Simulation summary

| Crystal | Space group | System | Theory | Result | experiment |
|---|---|---|---|---|---|
| 2H-SnS2 | P-3m1 | -3% biaxial strain in the (0001) plane | PBE+D3(BJ) | hole effective mass (harmonic mean over directions) 0.527 m_e; G_VRH 23.93 GPa; VRH Young's modulus 60.41 GPa; single-crystal elastic constant C11 153.2 GPa; single-crystal elastic constant C12 43.52 GPa | - |
| hexagonal ZnS | - | (0001) plane strained biaxially by -2% | DFT-r2SCAN | hole effective mass (harmonic mean over directions) 0.479 m_e; E(ε) − E(0) 8.472 meV atom⁻¹; average in-plane stress (tensile positive) -3.381 GPa | unstrained ZnS (P63mc): hole mass 1.4 m_e (along c, top) |
| wurtzite GeC | P63mc | under an applied pressure of 4.5 GPa | DFT-PBEsol | hole effective mass (harmonic mean over directions) 0.471 m_e | - |
| rutile SnO2 | P42/mnm | +3% biaxial strain in the (001) plane | DFT-PBE | hole effective mass (harmonic mean over directions) 1.264 m_e | - |
| zinc-blende CdS | - | - | revTPSS | hole effective mass (harmonic mean over directions) 0.309 m_e | CdS (phase not stated): hole mass 0.8 m_e (weighted average) |
| F3 I1 K4 | Pm-3m | - | DFT-PBE | hole effective mass (harmonic mean over directions) 1.778 m_e; G_VRH 9.81 GPa; VRH Young's modulus 24.67 GPa; Γ-point frequency of the computational cell's topmost phonon branch 239.1 cm^-1; polycrystalline Poisson's ratio ν (Hill average) 0.257; longitudinal acoustic velocity (polycrystalline average) 3.554 km s⁻¹ | - |
| Pb1 S2 Zn1 | P-4m2 | - | DFT-PBEsol | hole effective mass (harmonic mean over directions) 0.562 m_e | - |
| Ge1 Mg1 N2 | R-3m | - | mBJ | hole effective mass (harmonic mean over directions) 0.748 m_e | - |
| cubic BAs | - | (001) plane strained biaxially by +3%, remaining dimensions unchanged | GFN1-xTB (tight binding) | hole effective mass (harmonic mean over directions) 0.192 m_e; E(ε) − E(0) 25.65 meV atom⁻¹; average in-plane stress (tensile positive) 9.764 GPa | - |
| InBPSb | R3m | - | WC | hole effective mass (harmonic mean over directions) 0.151 m_e | - |
| rutile-type SiO2 | - | - | DFT-PBEsol | hole effective mass (harmonic mean over directions) 1.223 m_e | - |
| rock-salt CsH | Fm-3m | - | DFT (LDA) | hole effective mass (harmonic mean over directions) 0.526 m_e; G_VRH 8.01 GPa; VRH Young's modulus 19.66 GPa; single-crystal elastic constant C11 34.09 GPa; single-crystal elastic constant C12 0.95 GPa; single-crystal elastic constant C44 4.69 GPa | - |
| NaCl-type BaTe | - | (001) plane strained biaxially by +2%, remaining dimensions unchanged | revPBE | hole effective mass (harmonic mean over directions) 0.298 m_e | - |
| cubic Li2S | - | - | DFT (LDA) | hole effective mass (harmonic mean over directions) 0.699 m_e | - |
| ordered Mg0.5Zn0.5Se | P3m1 | - | DFT-PBEsol | hole effective mass (harmonic mean over directions) 0.334 m_e; G_VRH 18.99 GPa; VRH Young's modulus 51.11 GPa; single-crystal elastic constant C11 82.37 GPa; single-crystal elastic constant C12 43.80 GPa | - |
| Te1 Zn1 | F-43m | - | PBEsol+D3(BJ) | hole effective mass (harmonic mean over directions) 0.193 m_e | hole mass 0.6 m_e (zincblende) |